| Compound | Symmetry | Case | expt. | Theory | Result |
|---|---|---|---|---|---|
| BaSr5Mg2Ag4 | I4/mmm | - | - | r2SCAN meta-GGA | density of states within about 0.4 eV of the Fermi level 0.769 states/eV per atom; highest zone-centre vibration of the computed cell 163.2 cm⁻¹; energy of mixing from Ba3MgAg2 and Sr3MgAg2 in the P4/mmm structure 1.240 meV/atom |
| orthorhombic cesium tantalum fluoride Cs2TaF4 | Fmmm | - | - | DFT-LDA | density of states within about 0.4 eV of the Fermi level 0.674 states/eV per atom; highest zone-centre vibration of the computed cell 491.2 cm⁻¹ |
| orthorhombic La4Ga2Al4SnGe | Imm2 | - | - | rMS-RPBEl | density of states within about 0.4 eV of the Fermi level 0.457 states/eV per atom |
| Y3AlO | Pm-3m | - | - | HSE06 hybrid DFT | density of states within about 0.4 eV of the Fermi level 0.519 states/eV per atom |
| orthorhombic intermetallic La3Cd2Sn2 | Immm | - | - | r2SCAN meta-GGA | density of states within about 0.4 eV of the Fermi level 0.786 states/eV per atom; highest zone-centre vibration of the computed cell 184.0 cm⁻¹ |
| monoclinic InGaAl4N5As | Cm | - | - | DFT-LDA | density of states within about 0.4 eV of the Fermi level 0.058 states/eV per atom |
| orthorhombic titanium niobium boride TiNbB4 | Pmma | 2 + 2 superlattice | - | optPBE-vdW | density of states within about 0.4 eV of the Fermi level 0.282 states/eV per atom |
| rhombohedral lutetium iron oxide LuFeO3 | R-3c | - | LuFeO3 (P63cm): ordered moment 2.84 μB (for Fe, at 6 K, by neutron diffraction, on a bulk sol-gel sample) | PBEsol+SOC | density of states within about 0.4 eV of the Fermi level 0.666 states/eV per atom; largest spin moment on one atom 2.945 μB; largest orbital moment on one atom, in size 0.067 μB |
| TiMo2 | Fd-3m | - | - | HSE06 hybrid DFT | density of states within about 0.4 eV of the Fermi level 0.433 states/eV per atom; shear modulus (Hill average) 80.67 GPa; Young's modulus (Hill average) 215.5 GPa; elastic constant C11 305.9 GPa; elastic constant C12 175.1 GPa; elastic constant C44 92.83 GPa |
| tetragonal La4Ru4Si3Ge | I4mm | at 1.5 GPa | - | rev-vdW-DF2 | density of states within about 0.4 eV of the Fermi level 0.679 states/eV per atom |
| orthorhombic intermetallic Mg3La2Cu | Pmm2 | - | - | DFT-LDA | density of states within about 0.4 eV of the Fermi level 0.889 states/eV per atom |
| Sc2ZrGaC | P4/mmm | - | - | HSE06 hybrid DFT | density of states within about 0.4 eV of the Fermi level 0.316 states/eV per atom |
| trigonal Sn3VS7Te | P3m1 | on the lattice of Sn3ZrS7Te | - | rVV10 | density of states within about 0.4 eV of the Fermi level 0.282 states/eV per atom; spin polarisation near the Fermi level 59.04 %; largest spin moment on one atom 1.352 μB |
| orthorhombic SnGe8Pb3 | Pmm2 | - | - | HLE17 | density of states within about 0.4 eV of the Fermi level 0.146 states/eV per atom |
| orthorhombic calcium cadmium copper oxide CaCdCu4O6 | Pmm2 | +3% biaxial strain in the (100) plane | - | DFT-LDA | density of states within about 0.4 eV of the Fermi level 0.296 states/eV per atom |
| monoclinic intermetallic CoPt2Ni | C2/m | - | - | HSE06 hybrid DFT | density of states within about 0.4 eV of the Fermi level 0.315 states/eV per atom; spin polarisation near the Fermi level -31.58 %; largest spin moment on one atom 2.483 μB |